Within PET-OMat-S (machine-learned potential), collapsed tetragonal CaFe₂As₂ (I4/mmm, no. 139) ((110) plane strained biaxially by -2.4%) (remark: without LO-TO splitting) is found to have a highest-frequency Γ mode without LO–TO splitting of 327 cm⁻¹.

Within r2SCAN, tetragonal BaTiO₃ (uniaxial [001] strain of +0.8%) (remark: doubtful) is found to have an average electron effective mass of 0.71 m0. As measured, unstrained BaTiO3 (P4mm) has an electron mass of 6.5 m_e.

InAl₅N₃As₃ (P3m1, no. 156) (at p = 2 GPa) was studied in PBE+D3(BJ), where its unit-cell edge length a equals 3.239 Å, its lattice parameter c equals 20.97 Å, its crystallographic density Dx equals 4.502 g/cm^3, its mean nearest-neighbor separation equals 2.079 Å, its min. Al–1NN distance equals 1.840 Å and its distance from Al to its farthest first-shell neighbor equals 1.980 Å.

NbTi₃O₈ (Pmm2, no. 25) ((100) plane strained biaxially by +3%) was studied in MACE-MPA-0 (machine-learned potential), where its cell volume per atom equals 18.8 A^3/atom.

MoSeS (C2/m) (-1% biaxial strain in the (100) plane) was studied in PBE+D3(BJ) (remark: doubtful), where its average electron effective mass equals 0.52 m0.

Within SevenNet-0 (machine-learned potential), Bi₄PO₄I (C2/m, no. 12) is found to have a cell volume per atom of 19.8 A^3/atom.

1T-TaSe2 (P-3m1) (-3% biaxial strain in the (0001) plane) was studied in PBE+D3(BJ) (remark: without LO-TO splitting), where its highest-frequency Γ mode without LO–TO splitting equals 280 cm⁻¹.

LuSc₃Ga₂Al₂O₁₂ (R3, no. 146) (uniaxial [0001] strain of +1.2%) was studied in PBE, where its cell volume per atom equals 10.8 A^3/atom.

Within PBE, CsHgBr3 (Pm-3m) (remark: doubtful) is found to have a DOS near EF (about ±0.2 eV) of 0.129 states/eV per atom.

Within LDA, NbH (I4/mmm, no. 139) ((001) plane strained biaxially by +0.75%) is found to have a DOS near EF (about ±0.2 eV) of 0.516 states/eV per atom and a ⟨vF⟩ of 4.923 10⁵ m/s.

Zr₄TiN₅ (R-3m, no. 166) was studied in LDA, where its DOS near EF (about ±0.2 eV) equals 0.357 states/eV per atom.

TiAsCl (P3m1, no. 156) was studied in LDA, where its hole eff. mass (directional harmonic avg.) equals 1.463 m0, its G_VRH equals 26.46 GPa, its polycrystalline Young's modulus (Hill) equals 64.88 GPa, its C11 equals 117.0 GPa and its C12 equals 28.49 GPa.

SiSn (P6₃mc, no. 186) ((0001) plane strained biaxially by +1%) was studied in LDA, where its energy relative to the unstrained structure equals 2.370 meV per atom and its average in-plane normal stress (+ tensile, − compressive) equals 1.399 GPa.

orthorhombic CsPbBr₃ (uniaxial [100] strain of +2%) was studied in PBEsol, where its cell volume per atom equals 37.0 A^3/atom. Experiment gives unstrained CsPbBr3 (Pnma) a volume of 39.66 Å³/atom (293 K, diffraction).

In₃Al₃P₅As (P3m1, no. 156) was studied in MACE-MPA-0 (machine-learned potential), where its G_VRH equals 34.29 GPa, its polycrystalline Young's modulus (Hill) equals 89.44 GPa, its C11 equals 124.0 GPa, its C12 equals 60.35 GPa, its C13 equals 42.94 GPa and its C33 equals 144.2 GPa.

NbMoN₂ (P-3m1, no. 164) was studied in PET-OMat-S (machine-learned potential) (remark: without LO-TO splitting), where its highest-frequency Γ mode without LO–TO splitting equals 506 cm⁻¹.

Within r2SCAN, Pt₂Ge (Pnma, no. 62) (in the unit cell of Co₂Ge) is found to have a DOS near EF (about ±0.4 eV) of 0.277 states/eV per atom.

InGaAsSb (P3m1, no. 156) was studied in PBE+D3(BJ), where its DOS near EF (about ±0.2 eV) equals 0.094 states/eV per atom.

HgZnS₂ (P3m1, no. 156) was studied in LDA, where its hole eff. mass (directional harmonic avg.) equals 0.162 m0.

Ta₄Nb₄As₃P₅ (Pm, no. 6) (uniaxially strained by +1.6% along [100], zero transverse strain) was studied in PBE, where its DOS near EF (about ±0.4 eV) equals 0.245 states/eV per atom, its energy relative to the unstrained structure equals 3.944 meV per atom and its uniaxial stress σ (positive in tension) equals 4.933 GPa.

Within PBEsol0, hexagonal K₃Bi (P6₃/mmc, no. 194) is found to have a computed VBM–CBM gap of 1.16 eV.

Within PBEsol, bct Sn (I4/mmm, no. 139) is found to have a DOS near EF (about ±0.2 eV) of 0.530 states/eV per atom and a ⟨vF⟩ of 15.52 10⁵ m/s.

Within PBEsol, YIn4N5 (I4/mmm) (on the lattice of YSc4N5) (remark: without LO-TO splitting) is found to have a highest-frequency Γ mode without LO–TO splitting of 619 cm⁻¹.

Within PBEsol, W3Tc (Pm-3n) is found to have an enthalpy of formation of 0.06 eV/atom.